tetragonal ZrBi₂O₄Cl₂ in P4/mmm, #123 by r2SCAN+rVV10 -> formation energy from the elements -2.19 eV per atom
NaHg2ScO4 in C2/m by PET-MAD, harmonic (on a structure that the potential relaxed and DFT didn't) -> lowest Γ-point optical phonon frequency from a machine-learned potential (negative if imaginary) 68 cm-1, highest zone-centre mode wavenumber from an ML force field neglecting LO/TO splitting 701 cm-1, lowest phonon frequency at cell-doubling wavevectors from a machine-learning potential (negative if imaginary) 29 cm-1, most negative phonon frequency (MLIP, 0 if no imaginary modes) 0 cm-1, maximum phonon frequency (machine-learning potential) 775 cm-1, average vibrational frequency calculated with a machine-learned force field 286 cm-1
double perovskite MgLa₂GeO₆ by a calculation of effective masses (r2SCAN on HSE06's structure, without spin-orbit coupling) -> minimum eigenvalue of the hole effective-mass tensor 1.24 m_e, effective hole mass mh* along the direction of largest mass 2.52 m_e, energy separation to the next band at the valence band maximum 0.32 eV, smallest vertical gap to the next band up among states near the conduction band edge 0.00 eV, minimum VB1–VB2 splitting over states near the VBM 0.14 eV
monoclinic PbRaF₄ in Cm, #8 by HSE (remark: without LO-TO splitting) -> maximum zone-center phonon frequency (no LO-TO splitting) 287 cm-1
cubic ordered Ta₀.₅Nb₀.₅Re in Fm-3m, #225 by r²SCAN -> phonon-limited resistivity at room temperature along the most conductive direction (r2SCAN) 4.60 μΩ-cm, resistivity anisotropy ρ_max/ρ_min (r2SCAN) 1, electrical resistivity due to phonon scattering at 77 K, calculated with Ziman's formula and the r2SCAN functional 0.57 μΩ-cm, temperature coefficient of the phonon-limited resistivity at room temperature in r2SCAN 0.374 % per K, Drude relaxation time at room temperature (r2SCAN) 41.3 fs, r2SCAN plasma frequency 5.08 eV
LaPd3 in I4/mmm by r2SCAN+rVV10 -> formation energy from the elements -0.70 eV per atom
CuP2 in Pa-3 by r²SCAN -> atomic volume 15.0 A^3/atom [lab value: CuP2 (P21/c): volume = 16.14 Å³/atom (diffraction)]
tetragonal Ru₂Y₇N₄ in I4/mmm, #139 by r2SCAN+rVV10 -> atomic volume 17.3 A^3/atom